r2SCAN+U run on trigonal BaFeO2 in #152 finished: average volume per atom = 17 Å3/atom
r²SCAN run on rhombohedral Ca3SnO4 in #160 finished: average volume per atom = 15 Å3/atom
r²SCAN run on hexagonal CuSCN in #186 finished: average volume per atom = 17 Å3/atom [lab value: CuSCN (Pbca): volume = 16.53 Å³/atom (diffraction)]
optB86b-vdW run on trigonal Zn6In3GaAl2S15 in #157 finished: average volume per atom = 20 Å3/atom
r2SCAN+rVV10 run on monoclinic BAsO3Se in #4 finished: average volume per atom = 17 Å3/atom
r²SCAN run on BaCu3SbO5 in P2/m finished: average volume per atom = 15 Å3/atom
HSE run on rhombohedral Al6TeO12 in #148 finished: average volume per atom = 9 Å3/atom
r2SCAN+rVV10 run on orthorhombic Ti3CSb in #63 finished: average volume per atom = 15 Å3/atom
r2SCAN+U run on W5O12 in Pbcn finished: average volume per atom = 18 Å3/atom
r²SCAN run on cubic FeRu in #221, nonmagnetic calculation finished: average volume per atom = 12 Å3/atom
r²SCAN run on orthorhombic ordered In0.6Al0.4N in #36 finished: average volume per atom = 13 Å3/atom
r2SCAN+rVV10 run on trigonal Sc2Ge2Te5 in #164 finished: average volume per atom = 29 Å3/atom